| compound | symmetry | system | experiment | theory | volume [Å^3/atom] |
|---|---|---|---|---|---|
| Sr2Au3Ga | Pmm2 | - | - | PET-MAD-S 1.6 (machine-learned potential) | 25.4 |
| MgS | P42/mnm | +2% biaxial strain in the (110) plane | unstrained MgS (Fm-3m): volume 17.61 Å³/atom (diffraction) | PET-MAD-S 1.6+D3(BJ) (machine-learned potential) | 23.7 |